DFT results

We ran PBEsol on a two-dimensional (2D) nanosheet of W₃Se₅S (remark: doubtful) and found that its ionization potential is 5.33 eV.
When a two-dimensional (2D) nanosheet of InGaSSe (No. 160) (layer count 4) is calculated with PBE+D3 (remark: doubtful), the ionization potential is 5.56 eV.
When Al₂Ga₂P₂AsSb (010) (No. 8) (d_slab = 4.0 Å) is calculated with HSE06@PBE, the ionization potential is 5.86 eV.
When a two-dimensional (2D) nanosheet of MoO₃ is calculated with PBE, the ionization potential is 8.46 eV.
We ran PBEsol on Ta substituting for W in a sheet of Cu2WP2Cl2 (1 in 4) (remark: doubtful) and found that its ionization potential is 4.38 eV.
We ran PBEsol on Cs₂SiF₆ (110) (No. 225) (d_slab = 12.5 Å) and found that its ionization potential is 7.79 eV.
We ran PBE on GeS (112̄0) (No. 160) (d_slab = 9.4 Å) and found that its ionization potential is 4.97 eV. In experiments on GeS (orthorhombic (GeS-type, Pnma)), the ionisation energy is 5.7 eV (photoemission).
When AlN (101̄0) (d_slab = 10.9 Å) is calculated with PBEsol, the ionization potential is 5.70 eV. Experimentally, AlN (P63mc) has an ionisation energy of 9.5 eV (air-exposed epitaxial film, unchanged after sputter and anneal, synchrotron ARUPS).
When a two-dimensional (2D) nanosheet of CdCl₂ (No. 166) (layer count 2) is calculated with r2SCAN+D3(BJ), the ionization potential is 8.38 eV.
We ran LDA on bronze-phase TiO₂ (001) (d_slab = 12.7 Å) and found that its ionization potential is 7.25 eV. Experiment gives TiO2 (P42/mnm) an ionisation energy of 7.57 eV (single crystal, (001) face, UPS work function plus XPS valence-band edge).
When ordered Si₀.₅Ge₀.₅O₂ (100) (No. 65) (d_slab = 9.2 Å) is calculated with PBE0@PBE, the ionization potential is 9.61 eV.
When tetragonal MgF₂ (101) (d_slab = 10.3 Å) is calculated with HSE06@PBE, the ionization potential is 10.21 eV.
When Pb₃SSeTe (112̄0) (No. 156) (d_slab = 8.7 Å) is calculated with PBEsol, the ionization potential is 4.76 eV.
When Tl₃Cl₂I (112̄0) (No. 187) (d_slab = 9.2 Å) is calculated with PBE, the ionization potential is 5.31 eV.
When a (001)-oriented film of SrH₂ (approx. thickness 14 Å, Cl instead of the outermost H) is calculated with PBE, the ionization potential is 5.60 eV.
We ran r2SCAN on In₃Al₂P₂As₃ (010) (No. 8) (d_slab = 6.2 Å) and found that its ionization potential is 5.51 eV.